{"compound": "Na2MgSnSe4", "space_group": "I-4", "system": "(100) surface, 10.3 Å film", "method": "HISS", "ionization potential [eV]": 6.83}
{"compound": "NPtScTi2", "space_group": "I4/mcm, no. 140", "system": "neutral V(Ti), 30-atom cell", "method": "HSE06", "density of states within about 0.4 eV of the Fermi level [states/eV per atom]": 0.426}
{"compound": "Zr5InPb3", "space_group": "P63/mcm", "system": "Zn substituting for In, 1 in 4", "method": "PBEsol", "substitution energy [eV]": -0.26}
{"compound": "AuMg4PdPt2", "space_group": "R-3m, no. 166", "system": "neutral Au(Pt), 32-atom cell", "method": "TM", "density of states within about 0.4 eV of the Fermi level [states/eV per atom]": 0.331}
{"compound": "Ga3Nb4V", "space_group": "I4/mcm, no. 140", "system": "(101) surface plane, 11.1 Å film", "method": "HSE06", "calculated band gap [eV]": 0.00}
{"compound": "CsHg2TlSe4", "space_group": "I222", "method": "PET-MAD-S 1.6+D3(BJ) (machine-learned potential)", "energy of formation [eV per atom]": -0.55}
{"compound": "FeSiTa", "space_group": "Pnma, no. 62", "system": "(100) surface plane, 9.2 Å film", "method": "HSE06", "remark": "doubtful", "work function [eV]": 4.92}
{"compound": "BiCoNb3", "space_group": "P2_1/m, no. 11", "method": "r2SCAN+rVV10", "density of states within about 0.4 eV of the Fermi level [states/eV per atom]": 0.693}
{"compound": "AgCrS4Ti", "space_group": "P2/m, no. 10", "system": "Cd(Cr), 1 in 4", "method": "PET-OMat-S (machine-learned potential)", "substitution energy [eV]": 2.07}
{"compound": "Cs2InBr5", "space_group": "P4/mmm", "method": "HSE06", "volume [Å³ per atom]": 42.8}
{"compound": "Ba2LaO6Ta", "space_group": "R-3, no. 148", "system": "Sb(Ta), 1 in 4", "method": "MS1", "remark": "doubtful: it includes the strain energy of another functional's geometry", "substitution energy [eV]": 4.58}
{"compound": "CN2Zn", "space_group": "I-42d, no. 122", "measured": "volume 13.16 Å³/atom (293 K, diffraction)", "method": "HSE06", "volume [Å³ per atom]": 13.5}
{"compound": "ThSi2-type YSi2", "space_group": "I41/amd", "system": "V substituting for Y, 1 in 10", "method": "HSE06", "remark": "doubtful", "substitution energy [eV]": 2.52}
{"compound": "HgMgS3Zn", "space_group": "C2, no. 5", "method": "HSE06", "calculated widest gap near the Fermi level [eV]": 2.275, "calculated gap between filled and empty levels [eV]": 2.275}
{"compound": "Mo2NbV5", "space_group": "I4/mmm, no. 139", "system": "neutral Nb(V) (next to 8 V), 32-atom cell, from the pure elements", "method": "PET-OMAD-S (machine-learned potential)", "defect formation energy [eV]": 0.11}
{"compound": "B2Ba2MgO6", "space_group": "R-3m, no. 166", "system": "Si(B), 12.5% Si", "method": "HSE06@PBE", "calculated gap between filled and empty levels [eV]": 2.306, "net spin moment of the cell [μB]": 1, "largest spin moment on one atom [μB]": 0.199}
{"compound": "AuCl4K", "space_group": "P2_1/c, no. 14", "system": "Co(Au) (site 1 of 2), 1 in 4", "method": "r²SCAN", "net spin moment of the cell [μB]": 2, "largest spin moment on one atom [μB]": 1.911}
{"compound": "In2Se", "system": "thin film exposing the (001) face, about 9 Å thick, with Ag for the outermost In", "method": "WC", "density of states within about 0.2 eV of the Fermi level [states/eV per atom]": 0.448}
{"compound": "InYb", "space_group": "Pm-3m, no. 221", "system": "neutral He(i), 32-atom cell, from the pure elements", "method": "MACE-MPA-0 (machine-learned potential)", "defect formation energy [eV]": 0.27}
{"compound": "AlPdPt2", "space_group": "Fmmm, no. 69", "system": "neutral V(Pt) (12-fold site), 32-atom cell", "method": "PBEsol", "density of states within about 0.4 eV of the Fermi level [states/eV per atom]": 0.586}
{"compound": "Pb4S4SeSn", "space_group": "Imm2, no. 44", "system": "(010) surface plane, 11.8 Å film", "method": "r²SCAN", "electron affinity [eV]": 3.03}
{"compound": "GaSe", "space_group": "C2/m, no. 12", "measured": "GaSe (hexagonal): band gap 2.03 eV (298 K)", "method": "HSE06+D3(BJ)", "calculated band gap [eV]": 2.16}
{"compound": "CuS3ScSn", "space_group": "Cmc2_1, no. 36", "system": "(110) surface plane, 10.8 Å film", "method": "HSE06", "calculated band gap [eV]": 2.24}
{"compound": "AlInPd2", "system": "thin film exposing the (110) face, about 9 Å thick, with Hf for the outermost Al", "method": "PBEsol", "density of states within about 0.2 eV of the Fermi level [states/eV per atom]": 0.592}
{"compound": "BaGeAs", "space_group": "P-6m2", "method": "PBEsol", "energy of formation [eV per atom]": -0.67}
{"compound": "FeRu2V5", "space_group": "I4/mmm, no. 139", "method": "HISS", "density of states within about 0.2 eV of the Fermi level [states/eV per atom]": 0.406}
{"compound": "AlCoIrTi", "space_group": "F-43m, no. 216", "system": "Cu(Ir), 1 in 8", "method": "r²SCAN", "remark": "doubtful: the average over energy may be far from the value at the Fermi level itself, and can even change the other way", "spin polarisation near the Fermi level [%]": 60.83}
{"compound": "CaY2Pd", "space_group": "P4/mmm", "system": "Sc substituting for Y, 1 in 16", "method": "SOGGA", "density of states within about 0.4 eV of the Fermi level [states/eV per atom]": 1.149}
{"compound": "HgZn4SeTe4", "space_group": "R3m", "system": "(11-20) surface, 6.4 Å film", "method": "HSE06", "electron affinity [eV]": 3.48}
{"compound": "stannite Cu2HgSiTe4", "space_group": "I-42m, no. 121", "system": "Pd(Cu), 25% Pd", "method": "HSE06", "calculated widest gap near the Fermi level [eV]": 0.406, "calculated gap between filled and empty levels [eV]": 0.000}
{"compound": "CoMoNi2Si5", "space_group": "Imm2, no. 44", "system": "(010) surface plane, 7.6 Å film", "method": "optPBE-vdW", "density of states within about 0.2 eV of the Fermi level [states/eV per atom]": 0.498}
{"compound": "Pt3V", "space_group": "Pm-3m, no. 221", "system": "Nb(V), 1 in 8", "method": "TM", "density of states within about 0.4 eV of the Fermi level [states/eV per atom]": 0.868, "spin polarisation near the Fermi level [%]": 63.01, "net spin moment of the cell [μB]": 10.03, "largest spin moment on one atom [μB]": 1.541}